Computed values

GGA-PBEsol predicts that Be3MgS3Se [P3m1] has a static dielectric constant κ of 8.

M06-SX predicts that LaPtI [#164] (+2.25% biaxial strain in the (0001) plane) has a calculated bandgap energy of 1.2 eV.

HSE06+D3(BJ) gives Na2IrNi [R3m] a heat of formation of 0.4 eV/atom.

HSE gives Ta$_2$NbRh$_9$ [#164] a lowest zone-centre optic mode frequency (negative when imaginary) of 99.90 1/cm.

r²SCAN predicts that NbRh [#221] (on the lattice of MnRh) (remark: without LO-TO splitting) has an ω$_{max}$(Γ) of 155 1/cm.

PET-OMAD-S (machine-learned potential) gives Y$_2$PtAu [#225] a heat of formation of -1.0 eV/atom.

PBEsol+DMFT gives Nb2WSi6 [C222] (on the lattice of V2WSi6) a long-time d-shell moment in the paramagnet (maximum over sites) of 0.066 μB, a largest instantaneous d-shell magnetic moment of 1.696 μB and a quasiparticle mass enhancement factor m*/m$_b$ of 1.044.

PET-OMat-S+D3(BJ) (machine-learned potential) predicts that Zn$_7$S$_2$Se$_2$Te$_3$ [#160] has an average volume per atom of 24 Å³/atom.

mBEEF predicts that La$_3$As$_2$S [#164] has a density of states within about 0.2 eV of the Fermi energy of 0.336 states/eV per atom.

HSE gives monoclinic Cu$_2$SiS$_3$ [#9] (+3.6% uniaxial strain along [001], other dimensions held) a calculated bandgap energy of 2.2 eV. As measured, unstrained Cu2SiS3 (Cc) has a band gap of 2.56 eV (powder).

MACE-MPA-0 (machine-learned potential) predicts that Pt$_3$Sn$_4$ [#12] has an average volume per atom of 21 Å³/atom.

rigid-ion Morse (force field) predicts that Mg6TiO8 [Fm-3m] (+1.5% uniaxial strain along [001]) has a lowest zone-centre optic mode frequency (negative when imaginary) of 151.4 1/cm.

r²SCAN+D3(BJ) gives Zr$_3$S$_3$Se$_2$Te [#8] (+0.75% biaxial strain in the (001) plane) an E(ε) − E(0) of 1.215 meV atom⁻¹ and a ⟨σ$_∥$⟩ (tension positive) of 1.018 GPa.

r²SCAN gives La$_2$Cu$_3$Ge [#25] (on the lattice of La2Zn3Ge) a density of states within about 0.2 eV of the Fermi energy of 0.567 states/eV per atom, an orientationally averaged unscreened plasma frequency of 3.087 eV and an orientationally averaged ρλ figure of merit of 22.04 10⁻¹⁶ Ω m².

GGA-PBEsol predicts that Bi$_4$Se$_3$O$_4$ [#38] (-3.6% biaxial strain in the (010) plane) has an E(ε) − E(0) of 19.95 meV atom⁻¹ and a ⟨σ$_∥$⟩ (tension positive) of -4.745 GPa.

HSE predicts that LiCu2BiS4 [I-42m] (+1.5% biaxial strain in the (001) plane) has a lowest zone-centre optic mode frequency (negative when imaginary) of 69.28 1/cm.

HSE06+D3(BJ) gives AgHSe [#39] (+3% biaxial strain in the (100) plane) (remark: doubtful: it relaxed to a cell whose proportions differ from the given one's by over 8%) a calculated lowest direct bandgap of 2.719 eV, an E(ε) − E(0) of 1.513 meV atom⁻¹ and a ⟨σ$_∥$⟩ (tension positive) of 0.365 GPa.

GGA-PBEsol gives Si [Ia-3] (at 1.5 GPa) a lowest zone-centre optic mode frequency (negative when imaginary) of 147.1 1/cm.

GGA-PBEsol predicts that Be$_3$SnS$_2$Te$_2$ [#156] (at 6 GPa) has an average volume per atom of 18 Å³/atom.

MACE-MPA-0+D3(BJ) (machine-learned potential) predicts that BaCd$_2$Pb$_3$S$_6$ [#12] has a compression modulus of 52 GPa.

HISS+SOC gives K2GaScO4 [P2/m] a calculated lowest direct bandgap of 6.069 eV, a G$_H$ of 68.03 GPa, an E$_{VRH}$ of 172.2 GPa, a Poisson's ratio ν$_H$ in the Hill approximation of 0.266, a longitudinal sound velocity v$_l$ (polycrystalline) of 7.132 km/s and a polycrystalline transverse sound velocity of 4.027 km/s.

r²SCAN gives HgRh$_2$O$_4$ [#227] a lowest zone-centre optic mode frequency (negative when imaginary) of 76.16 1/cm, a κ$_l$,avg (300 K) of 8.750 W/mK and a directionally averaged lattice thermal conductivity at 300 K without isotope scattering of 8.763 W/mK.

HSE06+D3 predicts that CSe$_2$ (carbon diselenide) [#64] (at 4.5 GPa) (remark: without LO-TO splitting) has an ω$_{max}$(Γ) of 1331 1/cm.

HSE predicts that Sr2CaMoO6 [C2/m] has a calculated lowest direct bandgap of 3.791 eV. As measured, Sr2CaMoO6 (P21/c) has a band gap of 2.7 eV (powder, diffuse reflectance).